According to PBEsol, monoclinic N6ScY5 (C2/m) has a volume per atom of 13.8 Å³ per atom.
According to LDA, hexagonal zirconium dialuminide (P6/mmm) has a volume per atom of 17.3 Å³ per atom.
At the PET-OMAD-S (machine-learned potential) level, WPt3Cu2 (P4/mmm) shows a volume per atom of 13.9 Å³ per atom.
According to r2SCAN, orthorhombic Ba2CaO8Sr (Immm) has a volume per atom of 15.0 Å³ per atom.
At the r2SCAN level, tetragonal Cr2Tl (I4/mmm) shows a volume per atom of 14.9 Å³ per atom.
According to HSE06, trigonal BaMgO2 (P3121) has a volume per atom of 16.9 Å³ per atom.
At the HSEsol level, L10 NiPt (P4/mmm) shows a volume per atom of 13.1 Å³ per atom.
At the SevenNet-0 (machine-learned potential) level, Ta2NiSi2 (Immm) shows a volume per atom of 14.3 Å³ per atom.
At the LDA level, trigonal HfSeTe (P3m1) (under an applied pressure of 1.5 GPa) shows a volume per atom of 24.5 Å³ per atom.
In the lab, PdSb2 (Pa-3) shows a volume of 22.51 Å³/atom (diffraction). At the HSE06 level, orthorhombic palladium diantimonide (Pnnm) shows a volume per atom of 23.5 Å³ per atom.
According to LDA, Cd2Zn3S4Te (R3m) has a volume per atom of 22.4 Å³ per atom.
Experiment gives Ga4GeO8 (C2/m) a volume of 10.84 Å³/atom (diffraction). According to MACE-MPA-0 (machine-learned potential), α-Ga4GeO8 (C2/m) has a volume per atom of 11.3 Å³ per atom.
At the LDA level, trigonal BrClNb (P3m1) (remark: doubtful: the cells may be in different spin or electronic states, so their differences needn't come from the stated change) shows a volume per atom of 19.7 Å³ per atom.
At the r²SCAN+SOC level, tetragonal CdPb4S3Se2 (I4mm) shows a volume per atom of 26.6 Å³ per atom.
According to optB88-vdW, orthorhombic indium antimony telluride (Immm) has a volume per atom of 30.3 Å³ per atom.
According to optB88-vdW, Pb4SSe2Te (P2/m) (+1.6% biaxial strain in the (001) plane) has a volume per atom of 31.6 Å³ per atom.
At the r²SCAN+SOC level, orthorhombic copper germanium sulphide (Imm2) (uniaxial [010] strain of -0.75%) shows a volume per atom of 18.2 Å³ per atom.
According to r2SCAN, rhombohedral AlGaO2 (R-3m) (uniaxial [1-100] strain of +2.4%) has a volume per atom of 10.5 Å³ per atom.
At the SG4 level, cubic Cs2I6KLa (Fm-3m) shows a volume per atom of 53.5 Å³ per atom.
At the r²SCAN+rVV10 level, orthorhombic AlCoRu (Cmcm) (-0.8% isotropic strain within the (001) plane) shows a volume per atom of 12.7 Å³ per atom.
When Li2O (Fm-3m) is measured, the volume is 8.26 Å³/atom (diffraction). At the BLYP level, alpha-lithia shows a volume per atom of 8.4 Å³ per atom.
At the r2SCAN level, rhombohedral Ca2Pd3Si (R-3m) (-1% isotropic strain within the (11-20) plane) shows a volume per atom of 17.9 Å³ per atom.
According to GAM, trigonal As4Ca3Cd2Cu2 (P-3m1) (-2.25% isotropic strain within the (11-20) plane) has a volume per atom of 22.5 Å³ per atom.
At the rVV10 level, monoclinic Bi4Se5Te (Cm) shows a volume per atom of 31.0 Å³ per atom.